SevenNet-0 (machine-learned potential) predicts that Heusler Co₂MnSi has a volume of 11.2 Å3/atom. In the lab, it shows a volume of 11.09 Å³/atom (diffraction).
LDA gives vanadium dioxide(R) a volume of 9.3 Å3/atom. When it is measured, the volume is 9.77 Å³/atom (diffraction).
r2SCAN gives Ta6CN5 (Amm2) a volume of 11.5 Å3/atom.
PET-OMat-S (machine-learned potential) predicts that Ta2WPtSi4 (Pm) has a volume of 15.1 Å3/atom.
PBE+D3(BJ) predicts that TaSnS3Se (Pm) has a volume of 22.3 Å3/atom.
r2SCAN predicts that YPaO₄ (I4₁/amd) has a volume of 12.9 Å3/atom.
SevenNet-0 (machine-learned potential) gives SnPb3Se2S2 (Pmm2) a volume of 28.5 Å3/atom.
PBE+D3(BJ) gives SbNbS4 (P2/m) a volume of 21.4 Å3/atom.
PBEsol predicts that Ba2ZrSnO6 (P4/mmm) has a volume of 14.4 Å3/atom.
rev-vdW-DF2 gives W₃MoS₄Te₄ (Pm) a volume of 21.7 Å3/atom.
r2SCAN predicts that CsAsO₂ (cesium metaarsenite) (Pbcm) has a volume of 22.6 Å3/atom.
PBEsol gives rock-salt rubidium hydride (Fm3̄m) a volume of 25.8 Å3/atom. In the lab, RbH (Fm-3m) shows a volume of 27.50 Å³/atom (diffraction).